Simulation summary

Q: What does EAM (force field) give for Co₂CuAl₃ [No. 12] (remark: doubtful: it relaxed to a cell whose proportions differ from the given one's by over 8%)?
A: The bulk modulus is 92 GPa.

Q: What does DFT (PBE) give for SnPb [Fm-3m]?
A: The bulk modulus is 40 GPa.

Q: What does SevenNet-l3i5 (machine-learned potential) give for CoHgAsBr [No. 156]?
A: The bulk modulus is 27 GPa.

Task: estimate the PBE+D3(BJ) result for Pb2BrI3 [P3m1].
Answer: bulk modulus 14 GPa

Q: What does MACE-MPA-0 (machine-learned potential) give for Mn₂CoCuSb₂ [No. 115]?
A: The bulk modulus is 86 GPa.

Experiment gives PbTiO3 (tetragonal perovskite, P4mm) a bulk modulus of 85.7 GPa (X-ray diffraction).
Q: What does r2SCAN meta-GGA give for cubic perovskite PbTiO₃?
A: The bulk modulus is 197 GPa.

Task: estimate the optB88-vdW result for BaAuInAs₂ [No. 156].
Answer: bulk modulus 46 GPa

Task: estimate the DFT (PBEsol) result for ScNi₂ [No. 227].
Answer: bulk modulus 159 GPa

When SrZrO3 (Pnma) is measured, the bulk modulus is 157 GPa (powder, quoted from McKnight et al. and Knight and Bull).
Task: estimate the DFT (PBEsol) result for orthorhombic SrZrO₃ [No. 62].
Answer: bulk modulus 158 GPa

Q: What does DFT (PBE) give for Mo₂Al₃ [No. 139]?
A: The bulk modulus is 145 GPa.

Task: estimate the MACE-MPA-0 (machine-learned potential) result for Mg₃Si₂GeN₆ [No. 157].
Answer: bulk modulus 128 GPa

Task: estimate the DFT-LDA result for Al₂TeSe [No. 160].
Answer: bulk modulus 29 GPa

Task: estimate the MACE-MPA-0 (machine-learned potential) result for CdZnO₂ [No. 156].
Answer: bulk modulus 106 GPa

Q: What does SevenNet-0 (machine-learned potential) give for TaTi₂C₂Si [No. 187]?
A: The bulk modulus is 206 GPa.

Q: What does MACE-MPA-0 (machine-learned potential) give for Ga₅AlN₂P₄ [No. 8]?
A: The bulk modulus is 77 GPa.

Task: estimate the SevenNet-0 (machine-learned potential) result for HfZrTiN₃ [No. 156].
Answer: bulk modulus 270 GPa

Task: estimate the DFT (PBE) result for B2 AuMg [No. 221].
Answer: bulk modulus 83 GPa

Q: What does r2SCAN meta-GGA give for Cd₂SeTe [No. 123] (at 1.5 GPa)?
A: The bulk modulus is 68 GPa.

Q: What does EAM (force field) give for WCu [No. 221] (remark: doubtful: the cell is unstable against strain in DFT)?
A: The bulk modulus is 257 GPa.

Q: What does EAM (force field) give for Ti2CuAl2 [R3m]?
A: The bulk modulus is 84 GPa.

Q: What does DFT (PBEsol) give for Cu3Au-type Mg₃In?
A: The bulk modulus is 43 GPa.

Task: estimate the PET-OMat-S (machine-learned potential) result for Fe3Si [Pm-3m].
Answer: bulk modulus 185 GPa

Q: What does PET-OMat-S (machine-learned potential) give for cubic perovskite TlCaF₃ (fixed CsCaF₃ cell)?
A: The bulk modulus is 40 GPa.

Task: estimate the PET-OMAD-S (machine-learned potential) result for Li₂Ga₅ [No. 127].
Answer: bulk modulus 49 GPa

Task: estimate the DFT (PBEsol) result for BaLaAlO₄ [No. 107].
Answer: bulk modulus 147 GPa

Task: estimate the MACE-MPA-0 (machine-learned potential) result for FeCrB₇C [No. 6].
Answer: bulk modulus 246 GPa

Task: estimate the MACE-MPA-0 (machine-learned potential) result for PrN [No. 225].
Answer: bulk modulus 144 GPa

Experimentally, InN (P63mc) has a bulk modulus of 126 GPa (powder).
Task: estimate the DFT (PBEsol) result for InN [No. 194].
Answer: bulk modulus 166 GPa

Task: estimate the MACE-MPA-0 (machine-learned potential) result for Ti₃Co₃GeSi₂ [No. 174].
Answer: bulk modulus 186 GPa

Q: What does SevenNet-l3i5 (machine-learned potential) give for Ag2ClF [P4/mmm]?
A: The bulk modulus is 46 GPa.

Q: What does PET-OMat-S (machine-learned potential) give for Nb₂CrCo₃ [No. 194]?
A: The bulk modulus is 201 GPa.

Q: What does SevenNet-0 (machine-learned potential) give for HfGeSi₂O₈ [No. 71]?
A: The bulk modulus is 254 GPa.